{"compound": "RhSi2", "space_group": "Fm-3m", "method": "WC", "mean atomic volume [Å³ per atom]": 15.1}
{"compound": "Al1 In1 Mg1 O4", "space_group": "No. 160", "method": "DFT-LDA", "hole effective mass (harmonic mean over directions) [mₑ]": 2.496}
{"compound": "strontium tin oxide (SrSnO₃)", "space_group": "No. 12", "method": "DFT (PBEsol)", "mean atomic volume [Å³ per atom]": 14.9, "measured": "SrSnO3 (Pnma): volume = 13.13 Å³/atom (diffraction)"}
{"compound": "ordered Sr₀.₅Ca₀.₅Cl₂", "space_group": "No. 65", "method": "DFT (r2SCAN)", "total (electronic + ionic) dielectric constant": 6.5}
{"compound": "Hf1 Pt1 S8 V2", "space_group": "No. 12", "system": "on the lattice of HfSn2PtS8", "method": "DFT (r2SCAN)", "softest optical mode frequency at q = 0 (negative if unstable) [1/cm]": -240.5}
{"compound": "Pb2AlTaO6", "space_group": "Fm-3m", "method": "DFT (PBEsol)", "remark": "without LO-TO splitting", "highest Γ-point phonon frequency [1/cm]": 823}
{"compound": "CaHg2Zn2S5", "space_group": "R3m", "method": "DFT (PBEsol)", "effective mass of electrons [mₑ]": 0.12}
{"compound": "Bi1 I6 In1 Rb2", "space_group": "No. 146", "system": "at 1 GPa", "method": "DFT (PBEsol)", "unit-cell edge length a [angstrom]": 8.667, "lattice constant c [angstrom]": 19.89, "calculated density [g/cc]": 4.837, "avg. NN distance rNN [angstrom]": 3.164, "distance from iodine to the closest atom in its first coordination shell [angstrom]": 3.043, "maximum first-shell bond length around iodine [angstrom]": 3.177}
{"compound": "Mo4 Ta1 W3", "space_group": "No. 47", "method": "DFT (PBEsol)", "softest optical mode frequency at q = 0 (negative if unstable) [1/cm]": 99.95}
{"compound": "Ag1 F6 V1", "space_group": "No. 12", "method": "WC", "remark": "doubtful: it includes the strain energy of another functional's geometry", "formation energy per atom [eV/atom]": -2.26}
{"compound": "NbTi2Mo5", "space_group": "I4/mmm", "method": "WC", "average DOS within approximately ±0.2 eV of the Fermi level [states/eV per atom]": 1.057}
{"compound": "Al4 As1 N2 P1", "space_group": "No. 160", "method": "DFT (PBEsol)", "mean atomic volume [Å³ per atom]": 15.4}
{"compound": "La4Y2O9", "space_group": "P-3m1", "method": "DFT-LDA", "calculated bandgap [eV]": 3.76}
{"compound": "K2 Te5", "space_group": "No. 12", "method": "DFT (r2SCAN)", "K-site bond length averaged over the 10 nearest neighbours [angstrom]": 3.820}
{"compound": "Al4 Pt1 Rh2", "space_group": "No. 65", "method": "PBEsol+DMFT", "largest lasting magnetic moment of any d shell in the paramagnetic regime [μ_B]": 0.027, "max. instantaneous d moment [μ_B]": 1.109, "quasiparticle mass enhancement factor m*/mb": 1.038}
{"compound": "Mg1 O6 Zn5", "space_group": "No. 157", "method": "r2SCAN+D4", "calculated bandgap [eV]": 1.66}